DFT results

crystal; space group; experiment; method; result
sulfur; I4mm; -; rev-vdW-DF2; theoretical smallest valence-to-conduction band separation at the same k-point 2.70 eV
CuNb2Br2F12; P-1; -; HSE06; theoretical smallest valence-to-conduction band separation at the same k-point 2.88 eV
NaCd2InS4; R32; -; HSE06; "theoretical smallest valence-to-conduction band separation at the same k-point 2.54 eV; theoretical E_g (with SOC) 2.54 eV"
Fe2MoO6; C2; -; r2SCAN+U; theoretical smallest valence-to-conduction band separation at the same k-point 2.22 eV
Ba5Ti2Re2O13; Cmcm; -; HSE06; theoretical smallest valence-to-conduction band separation at the same k-point 1.20 eV
AlSnTaO6; P2; -; r2SCAN+rVV10; theoretical smallest valence-to-conduction band separation at the same k-point 3.58 eV
CaSnN2; I-42d; CaSnN2 (R-3m): band gap = 2.3 eV (UV-vis diffuse reflectance); HSE06; theoretical smallest valence-to-conduction band separation at the same k-point 2.31 eV
WSb2Se5; P1; -; r2SCAN+rVV10; theoretical smallest valence-to-conduction band separation at the same k-point 0.60 eV